Calculations on C40H24S2 (P-1) (at 3 GPa) with LDA yield a computed band-gap energy of 0.52 eV. When C40H24S2 (P-1) is measured, the optical gap is 1.81 eV (film, UV-vis absorption onset).
With HSEsol, we obtain for triclinic Al5Ir2NiCo2 (P-1, #2) a computed band-gap energy of 0.00 eV.
With HSE06, we obtain for In2S3 (R-3c) (-0.5% uniaxial strain along [11-20]) a computed band-gap energy of 1.49 eV. In experiments on unstrained In2S3 (I41/amd), the band gap is 2.12 eV (powder, optical characterisation).
Calculations on tetragonal AlAuS2 (I-42d, #122) with revM06 yield a computed band-gap energy of 3.67 eV.
Calculations on monoclinic Ni5Co5Fe2 (C2/m, #12) ((010) biaxial strain, ε = +1%) with HSE06 yield a computed band-gap energy of 0.00 eV.
Calculations on tetragonal Sn4CuPt3Ba2 (P-4m2, #115) (uniaxial ε_[001] = +4.5%, ε_⊥ = 0) with r²SCAN+SOC yield a computed band-gap energy of 0.00 eV.
With MS1, we obtain for tetragonal SiGeS4 (I-4, #82) ((100) biaxial strain, ε = -3%) a computed band-gap energy of 3.01 eV.
Calculations on cubic Sn2Ir (Fm-3m, #225) ((110) biaxial strain, ε = +0.75%) with HSE12s yield a computed band-gap energy of 0.00 eV. In experiments on unstrained Sn2Ir (Fm-3m), the band gap is 0 eV (a metal, no gap).
Calculations on Li2MnAlO4 (Pmn21) with rSCAN (remark: doubtful: so small a gap may close between the k-points) yield a computed band-gap energy of 0.08 eV.
With PBEsol, we obtain for Pb2SiGe2 (Cm) a computed band-gap energy of 0.00 eV.
Calculations on Ni9ZnSb2 (I4/mmm) (I4/mmm order with 56% unlike pairs) with r²SCAN+rVV10 yield a computed band-gap energy of 0.00 eV.
Calculations on Tl2RuCl2Br4 (C2/m) (-1.5% biaxial strain in the (010) plane) with PBEsol yield a computed band-gap energy of 0.00 eV.
Calculations on tetragonal ScBiOS2 (P4/nmm, #129) with vdW-DF-cx yield a computed band-gap energy of 0.00 eV.
With PBEsol, we obtain for rhombohedral NaNCO (R3m, #160) ((0001) biaxial strain, ε = +1.2%) a computed band-gap energy of 4.37 eV.
Calculations on rhombohedral AuSr2O2I (R-3m, #166) with LDA yield a computed band-gap energy of 2.36 eV.
Calculations on Pd6Ni2AuSn3 (C2/m) with r²SCAN yield a computed band-gap energy of 0.00 eV.